Calculated properties

Q: What does DFT (r2SCAN) give for a substitutional N impurity at the P site (site 3 of 3) in Ga3BP3Sb (space group Pmm2) (substitution level 1/12)?
A: The substitution energy is 1.16 eV.

Task: estimate the DFT (PBEsol) result for the (010) surface of ordered W0.25Mo0.75 (space group Cmmm) (8.9 Å thick layer).
Answer: work function 4.72 eV

Task: estimate the revPBE result for a neutral C-on-Si antisite (site 5 of 5) in Si5C3Ge2 (space group R3m) (supercell size: 30 atoms).
Answer: density of states within about 0.4 eV of the Fermi level 0.208 states/eV per atom

Q: What does DFT (LDA) give for the (010) surface of Cd3SeTe2 (space group Imm2) (13.5 Å film)?
A: The electron affinity is 4.48 eV.

Q: What does DFT (LDA) give for the (010) surface of La2YScO6 (space group Cm) (5.6 Å thick layer)?
A: The mean distance to the nearest neighbour is 2.128 Å, the distance between the film's outermost nuclei is 4.292 Å and the shortest distance between two atoms is 1.917 Å.

Q: What does HSE06@PBE give for the (11-20) surface of ZnSiN2 (space group P3m1) (6.1 Å film)?
A: The calculated smallest direct gap is 2.753 eV.

Task: estimate the DFT (PBE) result for FeCoPd2 (space group Pmmm).
Answer: magnetic moment 1.40 μB per atom

Q: What does DFT (PBE) give for a substitutional In impurity at the Si site (next to 4 Si) in SnCSi6 (space group P-42m) (dopant: In, 4.17%)?
A: The lattice constant c is 5.282 Å, the mean distance from the doped site to its 4 nearest neighbours is 2.595 Å and the change in volume per atom is 1.604 %.

Task: estimate the DFT (PBEsol) result for the (100) surface of PtNiSi2 (space group Pmn2_1) (3.5 Å thick layer) (remark: doubtful: it includes the strain energy of another functional's geometry).
Answer: surface energy 1.86 J/m²

Task: estimate the DFT (r2SCAN) result for a neutral Cu-on-Hf antisite in MoSi2-type Hf2Cu (-1% biaxial (001) strain, 27-atom supercell, Cu-rich conditions) (remark: doubtful: it includes the strain energy of another functional's geometry).
Answer: formation energy 1.12 eV

Task: estimate the DFT (PBEsol) result for a neutral Ta-on-Nb antisite in ordered Ta0.5Nb0.5P (space group Imm2) (-2% biaxial strain in the (001) plane ({001} in the parent tetragonal cell), 36-atom supercell, referenced to the pure elements) (remark: doubtful: it includes the strain energy of another functional's geometry).
Answer: formation energy 0.16 eV

Task: estimate the SCAN result for NaLaHfSnO6 (space group I-4) (remark: doubtful: it includes the strain energy of another functional's geometry).
Answer: energy of mixing from NaLaHf2O6 and NaLaSn2O6 in the I-42m structure -10.03 meV/atom

Q: What does DFT (PBE) give for a substitutional P impurity at the S site (next to 1 Hf and 2 Sn) in HfSnS4 (space group Imma) (substitution level 1/16)?
A: The lattice constant a is 7.278 Å, the lattice constant b is 7.467 Å, the lattice constant c is 10.82 Å, the mean distance from the doped site to its 3 nearest neighbours is 2.650 Å and the change in volume per atom is 1.777 %.

Q: What does DFT (LDA) give for AgCu5Sn2 (space group Pmm2)?
A: The density of states within about 0.4 eV of the Fermi level is 0.247 states/eV per atom.

Q: What does DFT (PBE) give for the (001) surface of Al2Ge2O7 (space group C2/c) (9.1 Å thick layer) (remark: doubtful: it includes the strain energy of another functional's geometry)?
A: The surface energy is 1.12 J/m².

Q: What does DFT (PBEsol) give for a neutral Al vacancy in Th2AlH4 (space group I4/mcm) (42-atom cell)?
A: The density of states within about 0.4 eV of the Fermi level is 0.376 states/eV per atom.

Q: What does B3PW91 give for ordered Sn0.625Si0.375 (space group P-43m)?
A: The calculated band gap is 0.84 eV.

Task: estimate the DFT (LDA) result for a (10-10) film of iron monosilicide (FeSi) (approx. thickness 7 Å, Pb instead of the outermost Si).
Answer: density of states within about 0.2 eV of the Fermi level 1.160 states/eV per atom, spin polarisation near the Fermi level -34.79 % and largest spin moment on one atom 1.565 μB

In experiments on LiNbO3 (R3c), the volume is 10.63 Å³/atom (293 K, diffraction).
Task: estimate the MACE-MPA-0 (machine-learned potential) result for LiNbO3 (space group R3m).
Answer: volume 13.1 Å³ per atom

Q: What does DFT (PBE) give for the (100) surface of LaAgAl3 (space group I4mm) (8.7 Å thick layer)?
A: The surface energy is 1.12 J/m².

Q: What does DFT (PBEsol) give for the (10-10) surface of α-ditantalum carbide (5.4 Å thick layer)?
A: The work function is 3.76 eV.

Task: estimate the DFT (PBEsol) result for the (100) surface of PdSeS (space group Pca21) (5.8 Å film).
Answer: ionization energy 5.40 eV

Q: What does DFT (PBE) give for the (100) surface of Cu3Al (space group Pmmn) (6.4 Å film)?
A: The density of states within about 0.2 eV of the Fermi level is 0.442 states/eV per atom.

Q: What does MACE-MPA-0+D3(BJ) (machine-learned potential) give for HfSnSe4 (space group Cm)?
A: The volume is 25.5 Å³ per atom.